DFT results

## Co<sub>2</sub>Cu<sub>2</sub>Ni (P-1, no. 2), P-1 ordered phase, 50% dissimilar pairs
HSE06 results
theoretical electronic band gap: 0.0 eV

## Mg<sub>2</sub>VO<sub>3</sub> (Immm, no. 71)
PBEsol+DMFT results
theoretical electronic band gap: 3.1 eV

## Ce1 Ga1 O3 (R-3c)
PBEsol+SOC results
theoretical electronic band gap: 0.0 eV

## Sc<sub>2</sub>TiInO<sub>6</sub> (R3, no. 146), at 6 GPa
HSE06 results
theoretical electronic band gap: 0.0 eV

## NiPd2Fe (P4/mmm), +2% biaxial strain in the (001) plane
HSE06 results
theoretical electronic band gap: 0.0 eV

## stannite-type copper cadmium tin selenide, uniaxially strained by -3% along [100]
r²SCAN results
theoretical electronic band gap: 0.0 eV
experiment: unstrained Cu2CdSnSe4 (I-42m): band gap = 0.9 eV

## vysotskite (palladium monosulfide) (P4<sub>2</sub>/m, no. 84), uniaxially strained by +1.2% along [100]
HSE06 results
theoretical electronic band gap: 0.9 eV
experiment: unstrained PdS (P42/m): optical gap = 1.6 eV (at an unstated temperature)

## Ti<sub>3</sub>Ta<sub>2</sub>N<sub>4</sub> (C2/m, no. 12), at 4 GPa
HSE06 results
theoretical electronic band gap: 0.0 eV

## 2H-niobium(IV) selenide, under uniaxial strain of +2% in the [11-20] direction, other dimensions fixed
HSE06+D3(BJ) results
theoretical electronic band gap: 0.0 eV
experiment: unstrained NbSe2 (P63/mmc): band gap = 0 eV (a metal, no gap)

## Fe<sub>6</sub>GaGe (P4/mmm, no. 123)
PBEsol results
theoretical electronic band gap: 0.0 eV

## NpSn<sub>3</sub> (P4/mmm, no. 123), +1.5% (100) biaxial strain, out-of-plane dimension fixed
PBEsol results
theoretical electronic band gap: 0.0 eV
experiment: unstrained NpSn3 (Pm-3m): band gap = 0 eV (a metal, no gap)

## Cd2SnPbP3Sb (P1)
HSE06 results
theoretical electronic band gap: 0.3 eV

## fluorite-type tin(IV) oxide (Fm-3m, no. 225)
TASK results
theoretical electronic band gap: 1.7 eV
experiment: SnO2 (phase not stated): band gap = 3.5 eV (approximate value, undoped n-type)

## ordered CdGe<sub>0.5</sub>Si<sub>0.5</sub>N<sub>2</sub> (I-42m, no. 121), ε<sub>biax</sub> = +3% in the (001) plane
mBJ results
theoretical electronic band gap: 1.4 eV

## rhombohedral lanthanum iron oxide (R-3c, no. 167), uniaxially strained by -1% along [11-20]
HSE06 results
remark: doubtful
theoretical electronic band gap: 1.9 eV

## ε-Ti2N (P42/mnm), -4.5% uniaxial strain along [001], other dimensions held
r2SCAN+D3(BJ) results
theoretical electronic band gap: 0.0 eV